Simulation summary

- antifluorite Mg2Pb: PET-OMAD-S (machine-learned potential) volume 27 Å³/atom [measured: volume 26.38 Å³/atom (293 K, diffraction)]
- L10 AuCu: DFT (PBEsol) (remark: without LO-TO splitting) highest optical phonon frequency at Γ 202 cm⁻¹
- NiAs-type CrTe, (11-20) in-plane biaxial strain of +2.4%, no out-of-plane cell relaxation: DFT (PBE) net magnetic moment μ 1.8 μB per atom [measured: unstrained CrTe (P63/mmc): saturation moment per atom 1.065 μB (10 K, magnetisation against field)]
- trigonal Te (space group P3121), +3.6% biaxial strain in the (0001) plane, other dimensions held: PBE+D3(BJ) wavenumber of the lowest-lying optical phonon at the Brillouin zone centre (negative if imaginary) 81.99 cm⁻¹
- tetragonal FeS (space group P4/nmm), biaxial ε∥ = -0.8%, (001) plane: PBE+D3(BJ) lattice parameter a 3.550 angstrom, lattice constant c 4.907 angstrom, crystallographic density Dx 4.721 g cm⁻³, average nearest-neighbour interatomic distance 2.165 angstrom, minimum first-shell distance around S 2.165 angstrom, longest S–X distance (X = first-shell neighbor) 2.165 angstrom [measured: unstrained FeS (mackinawite, P4/nmm): a = 3.675, c = 5.03 Å (sulfur-deficient FeS1-x, x 0.04-0.07), density 4.3 g/cm³ (natural mineral, minor Ni, calculated from X-ray cell)]
- cubic Li3Bi (space group Fm-3m): PBE0 calculated minimum direct band gap 2.382 eV
- orthorhombic Co2Ni2As3P (space group Pmm2): PET-MAD-S 1.6 (machine-learned potential) volume 13 Å³/atom
- tetragonal Pb2SnTiO6 (space group I4mm): PBEsol+U effective mass of electrons 0.32 m_0
- tetragonal GaPO4 (space group I-4), uniaxial strain ε = +2.4% along [110]: DFT (r2SCAN) (remark: doubtful) hole effective mass mh* harmonically averaged over directions 4.822 m_0
- orthorhombic W3MoO12 (space group Pmm2), biaxial ε∥ = -2.4%, (001) plane: DFT (PBE) longest W–X distance (X = first-shell neighbor) 1.887 angstrom, strain along the (001) plane normal 4.058 %
- Ge4STe3 (space group Pm), +4.5% biaxial strain in the (010) plane: r2SCAN+rVV10 lattice parameter a 4.504 angstrom, b-axis length 4.007 angstrom, lattice constant c 12.44 angstrom, crystallographic density Dx 5.243 g cm⁻³, average nearest-neighbour interatomic distance 2.651 angstrom, minimum first-shell distance around S 2.414 angstrom
- tetragonal CdFe2O4 (space group I4_1/amd): DFT (PBEsol) maximum spin magnetic moment on a single atom 3.639 μB